Calculations on GeCu$_{2}$O$_{4}$ (C2/c) (under uniaxial strain of +2.4% in the [100] direction) with hybrid DFT (HSE06) yield a length of lattice vector a of 7.948 Å, a lattice parameter b of 7.949 Å, a c of 9.653 Å, a mass density of 5.746 g cm⁻³, an average nearest-neighbour interatomic distance of 1.824 Å and a smallest first-neighbour distance of copper of 1.952 Å.

Calculations on KS (P6$_{3}$/mmc) with DFT (r2SCAN) yield a length of lattice vector a of 5.067 Å, a c of 10.82 Å, a mass density of 1.964 g cm⁻³, an average nearest-neighbour interatomic distance of 2.689 Å and an average distance between each S atom and its closest neighbour of 2.145 Å. Measurements on KS (P-62m) find a density of 1.97 g/cm³.

With DFT (r2SCAN), we obtain for LuWO$_{4}$ (P2/c) (ε$_{biax}$ = +2.4% in the (010) plane) a length of lattice vector a of 5.170 Å, a lattice parameter b of 5.346 Å, a c of 5.265 Å, a mass density of 9.741 g cm⁻³, an average nearest-neighbour interatomic distance of 1.967 Å and a smallest first-neighbour distance of lutetium of 2.260 Å.

Calculations on TiMoS$_{4}$ (R3m) (under uniaxial strain of -2.4% in the [1$\bar{1}$00] direction) with r2SCAN+D3(BJ) yield a length of lattice vector a of 3.193 Å, a c of 36.33 Å, a mass density of 4.159 g cm⁻³, an average nearest-neighbour interatomic distance of 2.394 Å, a smallest first-neighbour distance of molybdenum of 2.394 Å and a distance from Mo to its farthest first-shell neighbor of 2.419 Å.

Calculations on chalcopyrite BeSiN$_{2}$ with DFT (r2SCAN) yield a length of lattice vector a of 4.054 Å, a c of 8.120 Å, a mass density of 3.242 g cm⁻³ and an average nearest-neighbour interatomic distance of 1.749 Å. Experimentally, BeSiN2 (wurtzite, P63mc) has a density of 3.12 g/cm³ (pycnometric).

Calculations on InGa$_{4}$P$_{2}$As$_{3}$ (R3m) with hybrid DFT (HSE06) yield a length of lattice vector a of 4.018 Å, a c of 49.28 Å, a mass density of 4.920 g cm⁻³, an average nearest-neighbour interatomic distance of 2.423 Å, a smallest first-neighbour distance of phosphorus of 2.360 Å and a distance from P to its farthest first-shell neighbor of 2.503 Å.

Calculations on MgCdZn$_{5}$Se$_{7}$ (R3m) with DFT (r2SCAN) yield a length of lattice vector a of 4.070 Å, a c of 70.35 Å, a mass density of 5.016 g cm⁻³ and an average nearest-neighbour interatomic distance of 2.478 Å.

Calculations on zinc-blende HgSe (F-43m) with DFT (PBEsol) yield a length of lattice vector a of 6.133 Å, a mass density of 8.048 g cm⁻³, an average nearest-neighbour interatomic distance of 2.656 Å and an avg. distance from Se to its 4 NNs of 2.656 Å. Measurements on it find a = 6.085 Å and a density of 8.239 g/cm³ (sphalerite, 298 K, X-ray density).

With DFT (r2SCAN), we obtain for Ta3W2 (R-3m) a length of lattice vector a of 4.567 Å, a c of 14.18 Å, a mass density of 17.72 g cm⁻³ and an average nearest-neighbour interatomic distance of 2.768 Å.

With DFT (r2SCAN), we obtain for Au$_{3}$Ag$_{2}$In (P$\bar{6}$m2) a length of lattice vector a of 3.003 Å, a c of 14.10 Å, a mass density of 13.90 g cm⁻³, an average nearest-neighbour interatomic distance of 2.897 Å, a smallest first-neighbour distance of indium of 2.980 Å and a distance from In to its farthest first-shell neighbor of 3.003 Å.

With DFT (r2SCAN), we obtain for LaPdGa (Imm2) a length of lattice vector a of 4.522 Å, a lattice parameter b of 7.475 Å, a c of 7.803 Å, a mass density of 7.934 g cm⁻³ and an average nearest-neighbour interatomic distance of 2.803 Å.

With DFT (r2SCAN), we obtain for SrMg2H6 (P4/mmm) (at 16 GPa) a length of lattice vector a of 3.456 Å, a c of 7.522 Å, a mass density of 2.630 g cm⁻³, an average nearest-neighbour interatomic distance of 1.846 Å, a smallest first-neighbour distance of strontium of 2.374 Å and a distance from Sr to its farthest first-shell neighbor of 2.444 Å.

Calculations on CdAlGaSe3Te (P1) (+3% biaxial strain in the (100) plane) with DFT (r2SCAN) yield a length of lattice vector a of 5.758 Å, a lattice parameter b of 6.159 Å, a c of 7.054 Å, a mass density of 4.712 g cm⁻³, an average nearest-neighbour interatomic distance of 2.490 Å and a smallest first-neighbour distance of gallium of 2.440 Å.

Calculations on In$_{2}$Al$_{3}$GaAs$_{4}$P$_{2}$ (Cm) (at 2 GPa) with hybrid DFT (HSE06) yield a length of lattice vector a of 21.02 Å, a lattice parameter b of 4.027 Å, a c of 6.972 Å, a mass density of 4.425 g cm⁻³, an average nearest-neighbour interatomic distance of 2.445 Å and a smallest first-neighbour distance of phosphorus of 2.423 Å.

With DFT (r2SCAN), we obtain for Ca$_{4}$AsP$_{11}$ (P1) a length of lattice vector a of 5.879 Å, a lattice parameter b of 7.813 Å, a c of 8.343 Å, a mass density of 2.663 g cm⁻³, an average nearest-neighbour interatomic distance of 2.383 Å and a smallest first-neighbour distance of calcium of 2.911 Å.

With r2SCAN+D3(BJ), we obtain for YbOCl (R$\bar{3}$m) (at 4 GPa) a length of lattice vector a of 3.673 Å, a c of 26.23 Å, a mass density of 7.297 g cm⁻³, an average nearest-neighbour interatomic distance of 2.369 Å, a smallest first-neighbour distance of chlorine of 2.712 Å and a distance from Cl to its farthest first-shell neighbor of 2.712 Å. Measurements on YbOCl (R-3m) at ambient pressure find a = 3.723, c = 27.78 Å (powder X-ray diffraction).

Calculations on RbAlSbH (R3m) with DFT (r2SCAN) yield a length of lattice vector a of 4.400 Å, a c of 19.81 Å, a mass density of 3.528 g cm⁻³ and an average nearest-neighbour interatomic distance of 2.215 Å.

With DFT (r2SCAN), we obtain for SrCaSi (P4$_{2}$/mmc) a length of lattice vector a of 5.246 Å, a c of 7.406 Å, a mass density of 2.539 g cm⁻³ and an average nearest-neighbour interatomic distance of 3.210 Å.

Calculations on 2H-ScCuO2 (P63/mmc) (-2% uniaxial strain along [1-100]) with DFT (r2SCAN) yield a length of lattice vector a of 3.172 Å, a c of 11.40 Å, a mass density of 4.641 g cm⁻³, an average nearest-neighbour interatomic distance of 1.891 Å, a smallest first-neighbour distance of oxygen of 1.823 Å and a distance from O to its farthest first-shell neighbor of 1.823 Å. Experimentally, unstrained ScCuO2 (P63/mmc) has a = 3.218, c = 11.405 Å (250 K, diffraction).

Calculations on BaZrN2 (P4/nmm) with DFT (r2SCAN) yield a length of lattice vector a of 4.170 Å, a c of 8.402 Å, a mass density of 5.831 g cm⁻³ and an average nearest-neighbour interatomic distance of 2.236 Å. As measured, it has a = 4.161, c = 8.392 Å (powder, diffraction).

Calculations on ZnSiN2 (P3m1) (at 6 GPa) with DFT (r2SCAN) yield a length of lattice vector a of 3.013 Å, a c of 5.175 Å, a mass density of 4.959 g cm⁻³, an average nearest-neighbour interatomic distance of 1.764 Å, a smallest first-neighbour distance of zinc of 1.928 Å and a distance from Zn to its farthest first-shell neighbor of 2.063 Å.

With DFT (r2SCAN), we obtain for IrPdGeSi (Pmn2$_{1}$) a length of lattice vector a of 3.560 Å, a lattice parameter b of 5.538 Å, a c of 6.135 Å, a mass density of 10.96 g cm⁻³ and an average nearest-neighbour interatomic distance of 2.421 Å.

Calculations on Na$_{2}$SrO$_{2}$ (P$\bar{3}$m1) with DFT (PBEsol) yield a length of lattice vector a of 3.746 Å, a c of 6.186 Å, a mass density of 3.658 g cm⁻³ and an average nearest-neighbour interatomic distance of 2.381 Å.

Calculations on Cd$_{2}$ZnSeTe$_{2}$ (Imm2) with DFT (r2SCAN) yield a length of lattice vector a of 4.409 Å, a lattice parameter b of 4.444 Å, a c of 18.83 Å, a mass density of 5.621 g cm⁻³ and an average nearest-neighbour interatomic distance of 2.671 Å.